Computed values

| crystal | symmetry | method | mean atomic volume [A^3/atom] | measured |
|---|---|---|---|---|
| Pt3Sn4 | P63/mmc, #194 | r2SCAN meta-GGA | 22.7 | - |
| Li3FeNbO5 | P-1, #2 | r²SCAN+U | 9.5 | - |
| LiFe2As2 | P4mm | r2SCAN meta-GGA | 18.7 | - |
| Sr2MnVO6 | Fm-3m, #225 | r2SCAN meta-GGA | 11.1 | - |
| Na2RaSiO4 | P21, #4 | r2SCAN meta-GGA | 15.2 | - |
| KAsO3 | Pbcn | r2SCAN meta-GGA | 16.0 | volume 15.79 Å³/atom (100 K, diffraction) |
| LiRh8 | I4/mmm, #139 | r2SCAN meta-GGA | 13.7 | - |
| Cs2BaI4 | I-42d | r²SCAN+rVV10 | 46.7 | - |
| MgPb | P-6m2, #187 | r2SCAN meta-GGA | 26.4 | - |
| NaVBr3 | R32, #155 | r²SCAN+rVV10 | 26.1 | - |
| KCu2S2 | I4/mmm, #139 | DFT (PBEsol) | 18.5 | - |
| CoPt2Cu | I4/mmm, #139 | r2SCAN meta-GGA | 13.5 | - |